Computed values

At the DFT-PBEsol level, yttrium disulfide (YS₂) (P2₁/c, monoclinic) shows a shear modulus (Hill average) of 52.14 GPa, a Young's modulus (Hill average) of 131.2 GPa, a Poisson's ratio (Hill average) of 0.258, a longitudinal speed of sound in a polycrystal of 6.035 km/s, a transverse speed of sound in a polycrystal of 3.448 km/s and an elastic Debye temperature of 425.1 K.
According to SevenNet-0 (machine-learned potential), 9R-barium metasilicate has a shear modulus (Hill average) of 69.20 GPa, a Young's modulus (Hill average) of 174.9 GPa, an elastic constant C11 of 210.3 GPa, an elastic constant C12 of 90.32 GPa, an elastic constant C13 of 42.03 GPa and an elastic constant C33 of 352.8 GPa.
At the DFT-PBEsol level, Ga2CrAlO6 (R3) shows a shear modulus (Hill average) of 112.0 GPa, a Young's modulus (Hill average) of 288.9 GPa, an elastic constant C11 of 400.6 GPa, an elastic constant C12 of 169.2 GPa, an elastic constant C13 of 143.2 GPa and an elastic constant C33 of 353.4 GPa.
According to hybrid DFT (HSE06), CuGa₂PSe₂ (I4̄m2, tetragonal) has a shear modulus (Hill average) of 37.29 GPa, a Young's modulus (Hill average) of 95.44 GPa, an elastic constant C11 of 133.5 GPa, an elastic constant C12 of 30.12 GPa, an elastic constant C13 of 54.70 GPa and an elastic constant C33 of 103.9 GPa.
According to PET-OMat-S (machine-learned potential), Zn₄TeSSe₂ (Pm, monoclinic) has a shear modulus (Hill average) of 25.49 GPa, a Young's modulus (Hill average) of 65.95 GPa, a highest zone-centre vibration of the computed cell of 270.2 cm⁻¹, a Poisson's ratio (Hill average) of 0.294, a longitudinal speed of sound in a polycrystal of 4.188 km/s and a transverse speed of sound in a polycrystal of 2.264 km/s.
According to MACE-MPA-0 (machine-learned potential), K₄NaLiB₂P₄ (Cm, monoclinic) has a shear modulus (Hill average) of 10.39 GPa, a Young's modulus (Hill average) of 27.10 GPa, a highest zone-centre vibration of the computed cell of 1092 cm⁻¹, an energy of mixing from K2NaBP2 and K2LiBP2 in the C2/m structure of 4.189 meV/atom, a Poisson's ratio (Hill average) of 0.304 and a longitudinal speed of sound in a polycrystal of 4.532 km/s.
At the PET-OMat-S (machine-learned potential) level, BaSrNiPtPb₆ (Amm2, orthorhombic) shows a shear modulus (Hill average) of 13.07 GPa, a Young's modulus (Hill average) of 35.87 GPa, a highest zone-centre vibration of the computed cell of 177.3 cm⁻¹, an energy of mixing from BaSrPt2Pb6 and BaSrNi2Pb6 in the Amm2 structure of 0.644 meV/atom, a Poisson's ratio (Hill average) of 0.372 and a longitudinal speed of sound in a polycrystal of 2.576 km/s.
At the SevenNet-0 (machine-learned potential) level, RuIrCo₃ (Imm2, orthorhombic) shows a shear modulus (Hill average) of 58.08 GPa, a Young's modulus (Hill average) of 163.1 GPa, a Poisson's ratio (Hill average) of 0.404, a longitudinal speed of sound in a polycrystal of 5.293 km/s, a transverse speed of sound in a polycrystal of 2.124 km/s and an elastic Debye temperature of 311.8 K.
According to PET-OMat-S (machine-learned potential), Ti₇NbN₈ (R3̄m, rhombohedral) has a shear modulus (Hill average) of 146.7 GPa, a Young's modulus (Hill average) of 373.9 GPa, an elastic constant C11 of 462.3 GPa, an elastic constant C12 of 170.8 GPa, an elastic constant C13 of 196.1 GPa and an elastic constant C33 of 438.4 GPa.
At the PET-OMat-S (machine-learned potential) level, TiAu₉ (C2/m, monoclinic) shows a shear modulus (Hill average) of 20.38 GPa, a Young's modulus (Hill average) of 58.20 GPa, a Poisson's ratio (Hill average) of 0.428, a longitudinal speed of sound in a polycrystal of 3.077 km/s, a transverse speed of sound in a polycrystal of 1.092 km/s and an elastic Debye temperature of 141.8 K.
According to MACE-MPA-0 (machine-learned potential), Sr2ZnSbP (Ima2) has a shear modulus (Hill average) of 19.00 GPa, a Young's modulus (Hill average) of 49.18 GPa, a highest zone-centre vibration of the computed cell of 212.4 cm⁻¹, an energy of mixing from Sr2ZnSb2 and Sr2ZnP2 in the Ibam structure of 39.32 meV/atom, a Poisson's ratio (Hill average) of 0.294 and a longitudinal speed of sound in a polycrystal of 3.805 km/s.
At the PET-OMat-S (machine-learned potential) level, YMn₂PN (Cmcm, orthorhombic) shows a shear modulus (Hill average) of 86.94 GPa, a Young's modulus (Hill average) of 219.8 GPa, a Poisson's ratio (Hill average) of 0.264, a longitudinal speed of sound in a polycrystal of 6.537 km/s, a transverse speed of sound in a polycrystal of 3.701 km/s and an elastic Debye temperature of 524.5 K.
At the PET-MAD-S 1.6 (machine-learned potential) level, BaSrPtSi (R3m) shows a shear modulus (Hill average) of 7.75 GPa, a Young's modulus (Hill average) of 20.64 GPa, an elastic constant C11 of 62.56 GPa, an elastic constant C12 of 23.57 GPa, an elastic constant C13 of 2.32 GPa and an elastic constant C33 of 27.22 GPa.
At the MACE-MPA-0 (machine-learned potential) level, V₃Pt₅ (Amm2, orthorhombic) shows a shear modulus (Hill average) of 86.78 GPa, a Young's modulus (Hill average) of 230.1 GPa, a highest zone-centre vibration of the computed cell of 199.6 cm⁻¹, a Poisson's ratio (Hill average) of 0.326, a longitudinal speed of sound in a polycrystal of 4.585 km/s and a transverse speed of sound in a polycrystal of 2.330 km/s.
At the PET-MAD-S 1.6 (machine-learned potential) level, LiMg₃Rh₄Zn₄ (Cm, monoclinic) shows a shear modulus (Hill average) of 50.76 GPa, a Young's modulus (Hill average) of 132.0 GPa, a highest zone-centre vibration of the computed cell of 408.3 cm⁻¹, an energy of mixing from MgRhZn and LiRhZn in the Amm2 structure of 16.06 meV/atom, a Poisson's ratio (Hill average) of 0.300 and a longitudinal speed of sound in a polycrystal of 4.925 km/s.
According to SevenNet-0 (machine-learned potential), Mn4Co8Pb3Sb (Pm-3m) has a shear modulus (Hill average) of 29.86 GPa, a Young's modulus (Hill average) of 84.65 GPa, a highest zone-centre vibration of the computed cell of 213.7 cm⁻¹, an energy of mixing from MnCo2Pb and MnCo2Sb in the Fm-3m structure of 2.525 meV/atom, a Poisson's ratio (Hill average) of 0.418 and a longitudinal speed of sound in a polycrystal of 4.455 km/s.
Experimentally, KN3 (I4/mcm) has a C13 of 11.7 GPa (ultrasonic) and a C33 of 32.3 GPa (ultrasonic). According to DFT (LDA), tetragonal potassium azide (I4/mcm, tetragonal) has a shear modulus (Hill average) of 17.11 GPa, a Young's modulus (Hill average) of 44.18 GPa, an elastic constant C11 of 66.13 GPa, an elastic constant C12 of 31.32 GPa, an elastic constant C13 of 21.79 GPa and an elastic constant C33 of 44.93 GPa.
At the SevenNet-l3i5 (machine-learned potential) level, Mn2FeNi (I-4m2) (remark: doubtful: it relaxed to a cell whose proportions differ from the given one's by over 8%) shows a shear modulus (Hill average) of 61.56 GPa, a Young's modulus (Hill average) of 165.6 GPa, an elastic constant C11 of 221.7 GPa, an elastic constant C12 of 129.4 GPa, an elastic constant C13 of 177.7 GPa and an elastic constant C33 of 218.4 GPa.
At the PET-MAD-S 1.6 (machine-learned potential) level, HfPd₂Si₂ (I4/mmm, tetragonal) (remark: doubtful: the cell is unstable against strain in DFT) shows a shear modulus (Hill average) of 43.89 GPa, a Young's modulus (Hill average) of 121.6 GPa, an elastic constant C11 of 199.6 GPa, an elastic constant C12 of 162.6 GPa, an elastic constant C13 of 148.9 GPa and an elastic constant C33 of 279.3 GPa.
According to SevenNet-0 (machine-learned potential), Sr₄Zn₄BiAs₃F₄ (I4mm, tetragonal) has a shear modulus (Hill average) of 17.35 GPa, a Young's modulus (Hill average) of 46.50 GPa, a highest zone-centre vibration of the computed cell of 272.6 cm⁻¹, an energy of mixing from SrZnBiF and SrZnAsF in the P4/nmm structure of 9.109 meV/atom, a Poisson's ratio (Hill average) of 0.340 and a longitudinal speed of sound in a polycrystal of 3.572 km/s.
According to DFT-PBEsol, Sc₂VAsO₈ (I4̄m2, tetragonal) has a shear modulus (Hill average) of 59.74 GPa, a Young's modulus (Hill average) of 159.2 GPa, a highest zone-centre vibration of the computed cell of 919.2 cm⁻¹, an energy of mixing from ScVO4 and ScAsO4 in the I41/amd structure of 1.267 meV/atom, a Poisson's ratio (Hill average) of 0.333 and a longitudinal speed of sound in a polycrystal of 7.629 km/s.
At the DFT-PBEsol level, ordered K₂.₅Li₀.₅As (R3̄m, rhombohedral) shows a shear modulus (Hill average) of 6.71 GPa, a Young's modulus (Hill average) of 17.63 GPa, an elastic constant C11 of 31.61 GPa, an elastic constant C12 of 14.23 GPa, an elastic constant C13 of 3.74 GPa and an elastic constant C33 of 35.85 GPa.
According to EAM (force field), NiCu₄Al₂ (Cm, monoclinic) has a shear modulus (Hill average) of 19.12 GPa, a Young's modulus (Hill average) of 53.10 GPa, a Poisson's ratio (Hill average) of 0.389, a longitudinal speed of sound in a polycrystal of 4.003 km/s, a transverse speed of sound in a polycrystal of 1.707 km/s and an elastic Debye temperature of 242.7 K.
According to PET-MAD-S 1.6 (machine-learned potential), Mg₂LaAs₂ (P3̄m1, trigonal) has a shear modulus (Hill average) of 35.02 GPa, a Young's modulus (Hill average) of 88.04 GPa, an elastic constant C11 of 102.7 GPa, an elastic constant C12 of 38.75 GPa, an elastic constant C13 of 40.42 GPa and an elastic constant C33 of 98.63 GPa.
According to MACE-MPA-0 (machine-learned potential), Ir2Co5 (R-3m) has a shear modulus (Hill average) of 128.5 GPa, a Young's modulus (Hill average) of 328.3 GPa, an elastic constant C11 of 473.2 GPa, an elastic constant C12 of 171.2 GPa, an elastic constant C13 of 125.4 GPa and an elastic constant C33 of 425.5 GPa.
At the EAM (force field) level, TiPt2Al (P4/mmm) (remark: doubtful: it relaxed to a cell whose proportions differ from the given one's by over 8%) shows a shear modulus (Hill average) of 46.55 GPa, a Young's modulus (Hill average) of 128.6 GPa, an elastic constant C11 of 256.9 GPa, an elastic constant C12 of 128.8 GPa, an elastic constant C13 of 159.6 GPa and an elastic constant C33 of 214.6 GPa.
According to EAM (force field), Co₃Pd₄Ni (P6̄m2, hexagonal) has a shear modulus (Hill average) of 55.45 GPa, a Young's modulus (Hill average) of 150.5 GPa, an elastic constant C11 of 269.2 GPa, an elastic constant C12 of 157.3 GPa, an elastic constant C13 of 116.7 GPa and an elastic constant C33 of 262.1 GPa.
According to PET-OMAD-S (machine-learned potential), CuPdAu₇ (P312, trigonal) has a shear modulus (Hill average) of 27.74 GPa, a Young's modulus (Hill average) of 78.82 GPa, a highest zone-centre vibration of the computed cell of 173.8 cm⁻¹, an energy of mixing from Pd2Au7 and Cu2Au7 in the P-31m structure of -5.375 meV/atom, a Poisson's ratio (Hill average) of 0.421 and a longitudinal speed of sound in a polycrystal of 3.383 km/s.
Measurements on KFeCl3 (Pnma) find an ordered moment of 4.1 μB (for Fe, 4.2 K, neutron diffraction). At the DFT-PBEsol level, KFeCl₃ (C2/m, monoclinic) shows a shear modulus (Hill average) of 6.29 GPa, a Young's modulus (Hill average) of 16.28 GPa, a largest spin moment on one atom of 3.306 μB, a Poisson's ratio (Hill average) of 0.294, a longitudinal speed of sound in a polycrystal of 2.922 km/s and a transverse speed of sound in a polycrystal of 1.579 km/s.
At the DFT-PBEsol level, CsKH₂Br₄ (I422, tetragonal) shows a shear modulus (Hill average) of 3.03 GPa, a Young's modulus (Hill average) of 8.36 GPa, a highest zone-centre vibration of the computed cell of 1004 cm⁻¹, an energy of mixing from KHBr2 and CsHBr2 in the I4/mcm structure of 12.12 meV/atom and a Poisson's ratio (Hill average) of 0.382.
At the MACE-MPA-0 (machine-learned potential) level, CuAu-type copper indium disulfide shows a shear modulus (Hill average) of 22.99 GPa, a Young's modulus (Hill average) of 61.38 GPa, an elastic constant C11 of 104.8 GPa, an elastic constant C12 of 32.40 GPa, an elastic constant C13 of 51.85 GPa and an elastic constant C33 of 76.40 GPa.
According to PET-OMat-S (machine-learned potential), Y₂Fe₂In (P2/m, monoclinic) has a shear modulus (Hill average) of 36.52 GPa, a Young's modulus (Hill average) of 94.50 GPa, a Poisson's ratio (Hill average) of 0.294, a longitudinal speed of sound in a polycrystal of 4.420 km/s, a transverse speed of sound in a polycrystal of 2.389 km/s and an elastic Debye temperature of 287.8 K.